Simulation summary

Crystal & Space group & Case & observed & Functional & Result \\
\hline
tetragonal spinel NbZnLiO$_{4}$ & - & gap: own, wavelength: 589, thickness: 500 & - & r²SCAN & calculated offset of the absorption edge above E$_{g}$ 0.19 eV; calculated Kane energy E$_{P}$ of the lowest direct interband transition 1.02 eV; 589 nm refractive index 2.10; birefringence Δn at 589 nm 0.010 \\
Al$_{2}$GeO$_{4}$ & Ama2, orthorhombic & gap: HSE06, wavelength: 589, thickness: 500 & - & an independent-particle absorption spectrum (r²SCAN, shifted to HSE06's gap) & calculated offset of the absorption edge above E$_{g}$ 0.11 eV; 589 nm refractive index 1.78; birefringence Δn at 589 nm 0.103 \\
In$_{4}$Se$_{3}$ & Pnnm, orthorhombic & - & - & an independent-particle absorption spectrum (r²SCAN, shifted to r²SCAN+rVV10's gap) & calculated offset of the absorption edge above E$_{g}$ 0.10 eV \\
Zn$_{3}$As$_{2}$O$_{8}$ & P2$_{1}$/c, monoclinic & gap: HSE06, wavelength: 589, thickness: 500 & - & an independent-particle absorption spectrum (r²SCAN, shifted to HSE06's gap) & calculated offset of the absorption edge above E$_{g}$ 0.72 eV; 589 nm refractive index 1.75; birefringence Δn at 589 nm 0.037 \\
LiBiSi2O6 & C2/c & - & - & an independent-particle absorption spectrum (r²SCAN, shifted to HSE06's gap) & calculated offset of the absorption edge above E$_{g}$ 0.03 eV; birefringence Δn at 589 nm 0.085; 589 nm refractive index 1.86 \\
AlMnBiO$_{5}$ & Pbam, orthorhombic & gap: HSE06, wavelength: 589, thickness: 500 & - & an independent-particle absorption spectrum (r²SCAN+U, shifted to HSE06's gap) & calculated offset of the absorption edge above E$_{g}$ 0.46 eV; 589 nm refractive index 2.50; birefringence Δn at 589 nm 0.105 \\
Bi2MgSnO6 & R3 & gap: HSE06, wavelength: 589, thickness: 500 & - & an independent-particle absorption spectrum (r²SCAN, shifted to HSE06's gap) & calculated offset of the absorption edge above E$_{g}$ 0.22 eV; 589 nm refractive index 2.28; birefringence Δn at 589 nm 0.048 \\
WGd$_{6}$O$_{12}$ & R-3, rhombohedral & - & - & an independent-particle absorption spectrum (r²SCAN, shifted to HSE06's gap) & calculated offset of the absorption edge above E$_{g}$ 0.07 eV \\
Y2FeCrO6 & P21/c & gap: own, wavelength: 589, thickness: 500 & - & r²SCAN+U & calculated offset of the absorption edge above E$_{g}$ 0.19 eV; calculated Kane energy E$_{P}$ of the lowest direct interband transition 0.09 eV; 589 nm refractive index 2.57; birefringence Δn at 589 nm 0.153 \\
BiAsO$_{4}$ & P2$_{1}$/c, monoclinic & - & refractive index 2.2 (rooseveltite, at 589 nm) & an independent-particle absorption spectrum (r²SCAN, shifted to HSE06's gap) & calculated offset of the absorption edge above E$_{g}$ 0.17 eV; birefringence Δn at 589 nm 0.078; 589 nm refractive index 2.10 \\
Co$_{3}$C$_{2}$O$_{10}$Se$_{2}$ & C2/m, monoclinic & gap: HSE06, wavelength: 193, thickness: 500 & - & an independent-particle absorption spectrum (r²SCAN+rVV10, shifted to HSE06's gap) & calculated offset of the absorption edge above E$_{g}$ 0.07 eV; 193 nm refractive index 2.09; birefringence Δn at 193 nm 0.404 \\
orthorhombic ScLaO$_{3}$ & Pnma, orthorhombic & gap: HSE06, wavelength: 589, thickness: 500 & ScLaO3 (Pnma): refractive index 2.11 (film, ellipsometry at 400 nm) & an independent-particle absorption spectrum (r²SCAN, shifted to HSE06's gap) & calculated offset of the absorption edge above E$_{g}$ 0.18 eV; 589 nm refractive index 2.08; birefringence Δn at 589 nm 0.037 \\
ZrHf$_{2}$N$_{4}$ & Pnma, orthorhombic & - & - & an independent-particle absorption spectrum (r²SCAN, shifted to HSE06's gap) & calculated offset of the absorption edge above E$_{g}$ 0.35 eV; birefringence Δn at 589 nm 0.224; 589 nm refractive index 3.14 \\
rhombohedral AlLaO$_{3}$ & - & gap: HSE06, wavelength: 589, thickness: 500 & refractive index 2 (single crystal, at 611 nm) & an independent-particle absorption spectrum (r²SCAN, shifted to HSE06's gap) & calculated offset of the absorption edge above E$_{g}$ 0.44 eV; 589 nm refractive index 2.05; birefringence Δn at 589 nm 0.017 \\
Ca$_{2}$BiO$_{6}$As & Cmc2$_{1}$, orthorhombic & gap: own, wavelength: 589, thickness: 500 & - & r²SCAN & calculated offset of the absorption edge above E$_{g}$ 0.40 eV; calculated Kane energy E$_{P}$ of the lowest direct interband transition 0.03 eV; 589 nm refractive index 2.01; birefringence Δn at 589 nm 0.104 \\
ZnMgTe$_{2}$ & P-4m2, tetragonal & - & - & an independent-particle absorption spectrum (r²SCAN+rVV10, shifted to HSE06's gap) & calculated offset of the absorption edge above E$_{g}$ 0.04 eV; birefringence Δn at 589 nm 0.015; 589 nm refractive index 2.69 \\